DFT results

Formula; Symmetry; System; Theory; Remark; Result; expt.
monoclinic YNbO4; P2_1, No. 4; yttrium-site lanthanum (LaY), 1 out of 4; HSE06@PBE; -; "calculated widest gap near the Fermi level 4.366 eV; calculated gap between filled and empty levels 4.366 eV"; undoped YNbO4 (C2/c): band gap = 4.1 eV
hexagonal ScAgO2; P6_3/mmc, No. 194; -; HSE06 hybrid DFT; -; "calculated widest gap near the Fermi level 3.551 eV; calculated gap between filled and empty levels 3.551 eV"; ScAgO2 (R-3m): optical gap = 3.8 eV (powder, diffuse reflectance)
rhombohedral ordered Ge2.5Si0.5N4; R-3m, No. 166; neutral nitrogen vacancy defect (VN) (next to 4 Ge), 28-atom supercell; DFT (PBEsol); -; "calculated widest gap near the Fermi level 0.697 eV; calculated gap between filled and empty levels 0.000 eV"; -
TiVO3; R3c; -; HSE06 hybrid DFT; not the ground state; "calculated widest gap near the Fermi level 0.631 eV; calculated gap between filled and empty levels 0.631 eV; largest spin moment on one atom 2.410 μB"; -